{"formula": "orthorhombic potassium calcium iodide", "sg": "No. 63", "xc": "PBEsol ΔSCF, scaled to measurement", "E_abs(Ce³⁺, lowest 4f→5d) [eV]": 3.32, "Ce³⁺ 5d–4f emission energy [eV]": 3.16}